## wurtzite GaN (P63mc)
r²SCAN results
average volume per atom: 11.4 Å3/atom
measured: volume = 11.52 Å³/atom (diffraction)

## TlCuHfSe3 (Cmcm, #63)
r²SCAN results
B0: 42 GPa

## chalcopyrite silver gallium selenide
r2SCAN+rVV10 results
B0: 60 GPa
measured: bulk modulus = 65 GPa (chalcopyrite)

## BPH2 (P3m1, #156)
the Bethe-Salpeter equation (on r2SCAN's bands) results
Bethe-Salpeter binding energy Eb of the first singlet exciton: 0.322 eV
energy of the first bright exciton relative to the lowest singlet exciton: 0.000 meV
splitting between the lowest singlet and the first non-dark singlet: 0.000 meV
total oscillator strength density of the lowest-lying bright exciton: 8.43 per nm³
oscillator strength of the first bright exciton along its strongest polarization direction: 12.6 per nm³
exciton singlet–triplet splitting: 90.0 meV

## TlSbS4 (Pcca, #54)
HSE results
computed minimum vertical gap between the valence and conduction bands: 1.22 eV

## Tl2CuZnScTe4 (R3m, #160), temperature: 600, bands: hse06, carriers: holes, doping: 19
strained cells' stresses (r2SCAN) results
longitudinal modulus M passed to AMSET: 64 GPa

## nickel dichromate (P-1, #2)
r2SCAN+U results
shear modulus: 20 GPa
tensile modulus: 40 GPa

## HfTeS (P-3m1, #164)
isotropic Eliashberg theory in r2SCAN results
Tc (iso. Eliashberg, r2SCAN): 0.0 K

## RuPdAl2 (P4/mmm)
r²SCAN results
magnetic moment per atom: 0.00 Bohr magnetons per atom

## BiPtSe (P213)
r2SCAN+rVV10 results
average volume per atom: 22.6 Å3/atom

## Pb4Sn2VSbO13 (P21, #4), temperature: 300
r²SCAN results
c-axis phonon thermal conductivity κph at T = 300 K (Boltzmann transport equation, r²SCAN meta-GGA): 1.11 W/mK

## CsBaBiUO7 (Imma, #74), temperature: 900, bands: hse06, carriers: electrons, doping: 19
phonons at Γ and the response to a field (r2SCAN) results
static dielectric constant εs (AMSET input): 16.9
effective polar-mode energy Epo: 42 meV